As measured, CdSnP2 (I-42d) has a band gap of 1.17 eV. We ran DFT-HSE06 on chalcopyrite cadmium tin phosphide in I-42d and found that its calculated E_g^dir is 1.166 eV. When tetragonal CuGaSnSe₄ in I-4 (using the CuAlSnSe₄ cell parameters) is calculated with r²SCAN+D3(BJ), the calculated E_g^dir is 0.794 eV. We ran DFT-HSE06 on rhombohedral AuScS₂ in R-3m and found that its calculated E_g^dir is 3.120 eV. When rhombohedral AlBN₂ in R3m is calculated with N12-SX, the calculated E_g^dir is 5.178 eV. When monoclinic Cd₂La₂CuAgP₄ in Cm (using the Mg₂La₂CuAgP₄ cell parameters) is calculated with HSE12, the calculated E_g^dir is 1.118 eV. We ran DFT-HSE06 on CdHg2Zn2Se5 in R3m (+3.6% biaxial strain in the (0001) plane) and found that its calculated E_g^dir is 0.774 eV. We ran DFT-HSE06 on tetragonal MgS (magnesium sulfide) in P4₂/mnm (biaxially strained by +2% in the (110) plane) and found that its calculated E_g^dir is 4.268 eV. When RbSnSb in R3m (on the lattice of RbSnAs) is calculated with HSE12, the calculated E_g^dir is 1.844 eV. When Fr2MgZnI6 in P-3m1 is calculated with DFT-HSE06, the calculated E_g^dir is 3.197 eV. When tetragonal Mg₂CdZnO₄ in P-4m2 ((001) plane strained biaxially by +3%, remaining dimensions unchanged) is calculated with SCAN, the calculated E_g^dir is 1.692 eV. When rhombohedral NaLuTe₂ in R-3m is calculated with r²SCAN+rVV10, the calculated E_g^dir is 2.719 eV. When triclinic NaAgHgSiSeTe₃ in P1 is calculated with DFT-HSE06, the calculated E_g^dir is 1.221 eV. We ran SOGGA11-X on tetragonal InGaAsSb in P-4m2 and found that its calculated E_g^dir is 1.640 eV. When tetragonal BaLaS₂F in P4/nmm is calculated with revPBE0, the calculated E_g^dir is 2.187 eV. When orthorhombic BaPbLu₄O₈ in Amm2 ((001) plane strained biaxially by +3%, remaining dimensions unchanged) is calculated with DFT-HSE06, the calculated E_g^dir is 4.107 eV. When orthorhombic Cu₂GeS₂Te in Imm2 (ε_[010] = +2%, uniaxial) is calculated with DFT-HSE06, the calculated E_g^dir is 1.235 eV, the total energy per atom referenced to zero strain is 2.486 meV atom⁻¹ and the uniaxial stress σ (positive in tension) is 1.863 GPa. When cubic K₃SeH in Pm-3m is calculated with WC, the calculated E_g^dir is 3.018 eV. Experimentally, N2 (Pa-3) has an optical gap of 8.5 eV (film, 6 K, VUV absorption). We ran r²SCAN+D3(BJ) on N in Immm (at 3 GPa) and found that its calculated E_g^dir is 7.416 eV. When triclinic Y₂W₂S₉ in P-1 is calculated with HISS, the calculated E_g^dir is 1.349 eV. In the lab, unstrained YVO4 (I41/amd) shows a band gap of 3.7 eV (host lattice of activated phosphor). When scheelite-type yttrium orthovanadate ((100) plane strained biaxially by -3%, remaining dimensions unchanged) is calculated with DD-RSH-CAM, the calculated E_g^dir is 5.805 eV. As measured, LaLuO3 (Pnma) has an optical gap of 5.6 eV (at an unstated temperature, on a single crystal). We ran PBEsol+D3(BJ) on perovskite lanthanum lutetium oxide and found that its calculated E_g^dir is 4.098 eV. When InSe (hexagonal layered) is measured, the smallest direct gap is 1.4 eV. We ran DFT-HSE06 on orthorhombic InSe (indium monoselenide) in Pnnm and found that its calculated E_g^dir is 2.009 eV. Measurements on ZnSiP2 (I-42d) find a smallest direct gap of 2.96 eV (chalcopyrite, 298 K, at Gamma). When chalcopyrite-type zinc silicon phosphide is calculated with mBJ, the calculated E_g^dir is 2.054 eV. When trigonal In₅AlP₄As₂ in P3m1 (biaxially strained by +0.8% in the (0001) plane) is calculated with evGW0@r²SCAN, the calculated E_g^dir is 1.232 eV.